Computed values

When B32 LiIn is calculated with rVV10, the formation energy is -0.2 eV/atom. When spinel CdIn<sub>2</sub>S<sub>4</sub> is calculated with DFT-PBEsol, the formation energy is -0.6 eV/atom. When NaCl-type KBr is calculated with r2SCAN-L, the formation energy is -1.9 eV/atom. Experiment gives KBr (Fm-3m) a formation enthalpy of -393.8 kJ/mol (B1, 298.15 K). When mullite-type Bi<sub>2</sub>Fe<sub>4</sub>O<sub>9</sub> is calculated with PBE0, the formation energy is -1.6 eV/atom. We ran vdW-DF3-opt2 on WOCl<sub>4</sub> (I4) and found that its formation energy is -1.4 eV/atom. Experiment gives WOCl4 (I4) a formation enthalpy of -671 kJ/mol (298 K). When Heusler Ni2HfAl (Fm-3m) is calculated with rev-vdW-DF2, the formation energy is -0.7 eV/atom. As measured, Ni2HfAl (Fm-3m) has a formation enthalpy of -232.8 kJ/mol (high-temperature direct synthesis calorimetry). When Pb<sub>2</sub>VO<sub>2</sub>(SeO<sub>3</sub>)<sub>2</sub>Cl (P2<sub>1</sub>) is calculated with vdW-DF-cx, the formation energy is -1.4 eV/atom. We ran DFT-r2SCAN on tetragonal Mn<sub>2</sub>B and found that its formation energy is -0.3 eV/atom. In the lab, it shows a formation enthalpy of -91.6 kJ/mol (tetragonal, 298 K).